Calculated properties

With DFT-r2SCAN, we obtain for vacancy-ordered double perovskite Rb₂PtI₆ a ΔHf of -1.08 eV atom⁻¹.
Measurements on unstrained Si (Si24, orthorhombic, Cmcm) find a band gap of 1.3 eV (direct, approximate value). Calculations on open-framework Si (Si24) in Cmcm (-1.5% biaxial strain in the (001) plane) with DFT-PBEsol yield a calculated band gap Eg of 0.36 eV.
In experiments on unstrained Rb2PbO3 (Cmc21), the volume is 20.34 Å³/atom (diffraction). With SevenNet-0 (machine-learned potential), we obtain for Rb₂PbO₃ in Cmcm, orthorhombic (-0.8% uniaxial strain parallel to [100]) a volume of 21.3 A^3/atom.
With PET-MAD-S 1.6 (machine-learned potential), we obtain for Sn₆SSe₃Te₂ in C2/m, monoclinic a Hill shear modulus of 22.14 GPa, a VRH-averaged elastic modulus E of 56.96 GPa, a νH of 0.286, a vL (polycrystal) of 3.521 km s⁻¹, an aggregate shear-wave velocity VS of 1.927 km s⁻¹ and an elastic-constant Debye temperature TD of 209.0 K.